Calculated properties

Compound	Symmetry	Case	Method	Remark	Result	expt.
tetragonal BaSrPdO₂Se	I4/mmm	-	HSE06	-	calculated energy band gap 0.0 eV	-
monoclinic Sr₂SnI₆	C2/m	-1.5% biaxial strain in the (001) plane	r²SCAN+D3(BJ)	-	longest center-to-vertex distance in the I coordination polyhedron 3.278 Å; ε⊥ (normal to the (001) plane) 1.547 %	-
monoclinic ordered K₀.₂₅Na₀.₂₅Li₀.₅BeSb₀.₅P₀.₅	Cm	-	PET-OMAD-S (machine-learned potential)	-	formation energy -0.3 eV/atom	-
TiVN	P3m1	-	r²SCAN	-	unit-cell edge length a 2.911 Å; cell parameter along the c axis 4.608 Å; D_calc 5.540 g/cm3; mean nearest-neighbour distance 2.036 Å	-
hexagonal KBrF₂	P6₃/mmc	-	r²SCAN	without LO-TO splitting	highest Γ-point phonon frequency 509 cm-1	-
hexagonal YAuSi	P6₃mc	-	HSE06	-	near-Fermi-level density of states (DOS, window half-width ≈ 0.2 eV) 0.364 states/eV per atom	-
Mg3Nb2O8	R-3m	-	revM11	-	calculated energy band gap 11.9 eV	-
orthorhombic MgCd₂Te₃	Cmc2₁	-	WC	-	atomic volume 34 A^3/atom	-
monoclinic ZrNbSe₂Te₂	P2/m	-	rev-vdW-DF2	-	formation energy -0.9 eV/atom	-
AlB2-type ScB2	P6/mmm	-	PBEsol	-	compression modulus 201 GPa	bulk modulus 196 GPa (powder, high-pressure X-ray diffraction)
rhombohedral ScAuS₂	R3̄m	-	PBEsol	doubtful	electron band mass 0.38 mₑ	-
orthorhombic MoPd₅	Cmmm	-	MACE-MPA-0 (machine-learned potential)	-	atomic volume 15 A^3/atom	-
tetragonal BaInSiF	P4/nmm	-	r²SCAN+D3(BJ)-ATM+SOC	-	near-Fermi-level density of states (DOS, window half-width ≈ 0.2 eV) 0.114 states/eV per atom	-
orthorhombic SrLaAuS₃	Cmcm	on the lattice of SrYAuS3	HSE06	-	mean nearest-neighbour distance 2.623 Å; average nearest-neighbor distance at the 6-coordinate La site 2.870 Å	-
orthorhombic YHf₂Ir₂	Fmmm	-	PET-OMat-S (machine-learned potential)	-	frequency of the highest optical mode at Γ in the computed cell 194.4 cm-1	-
monoclinic Al₄N₃P	Pm	+3% biaxial strain in the (001) plane	TASK	-	calculated smallest direct gap 1.863 eV	-
Zr8CuRuRh2	I4/mmm	-	vdW-DF3-opt2	-	formation energy -0.4 eV/atom	-
AuCoP	P4/nmm	-	PET-OMat-S (machine-learned potential)	-	formation energy -0.2 eV/atom	-
orthorhombic CaGe	Cmcm	-1.5% biaxial strain in the (001) plane	HSE06	-	frequency of the lowest Γ-point optical mode (negative values denote imaginary frequencies) 93.51 cm-1	-
rhombohedral LaAgNiZn	R3m	-	vdW-DF	-	atomic volume 22 A^3/atom	-
monoclinic Ag₂SiSe₃	C2/c	-	HSE06	-	mean distance between the Se site and its first-shell neighbors 2.449 Å	-
orthorhombic chromium monoboride	Cmcm	-	AM05	-	frequency of the lowest Γ-point optical mode (negative values denote imaginary frequencies) 287.2 cm-1	-
Mg3ZnS4	P-43m	-	HSE06	-	calculated smallest direct gap 4.101 eV	-
tetragonal ordered Mo₀.₂₅W₀.₇₅	P4/mmm	-	MACE-MPA-0 (machine-learned potential)	-	atomic volume 16 A^3/atom	-
rhombohedral Ba₃Lu₄O₉	R32	-2% biaxial strain in the (0001) plane	PBEsol	-	mean in-plane stress σ∥ (positive = tensile) -5.455 GPa	-
Fe2Ni2Tl	R-3m	-	PBEsol	-	compression modulus 158 GPa	-
trigonal Sc₃RuRh₂	P3̄m1	-	optB88-vdW	-	near-Fermi-level density of states (DOS, window half-width ≈ 0.4 eV) 0.372 states/eV per atom	-
Cd3BeS2Te2	P3m1	at 6 GPa	HSE06	-	calculated energy band gap 1.0 eV	-
tetragonal ordered Ba₀.₅Sr₀.₅CuSF	P4mm	+2.4% shear strain between [110] and [001]	r²SCAN	-	mean nearest-neighbour distance 2.446 Å; shortest bond length from Ba to its first coordination sphere 2.601 Å; longest center-to-vertex distance in the Ba coordination polyhedron 2.627 Å	-
triclinic LaAsS₂	P1	on the lattice of ScAsS2	mTASK	doubtful: the gap is so narrow that the bands may be crossed or inverted	calculated smallest direct gap 0.172 eV	-
A15 triniobium germanide	-	+0.75% uniaxial strain along [110]	SevenNet-l3i5 (machine-learned potential)	-	atomic volume 17 A^3/atom	unstrained Nb3Ge (Pm-3n): volume 17.25 Å³/atom (diffraction)
Al2HfN2	R-3m	on the lattice of Sc2HfN2	HSE06+D3(BJ)	-	calculated energy band gap 0.0 eV	-